Calculated properties

Calculations on AlGa3P3As [Cm, monoclinic] (+3% [010] uniaxial strain, lateral dimensions fixed) with HSE06@PBE yield a calculated VBM–CBM gap of 2.0 eV. Calculations on MgGeO3 [R32, rhombohedral] (+1.6% equibiaxial strain in (11-20)) with DFT (PBE) yield a calculated VBM–CBM gap of 2.5 eV. Experiment gives unstrained MgGeO3 (Pbca) an optical gap of 5.68 eV (polycrystal, 295 K, diffuse reflectance).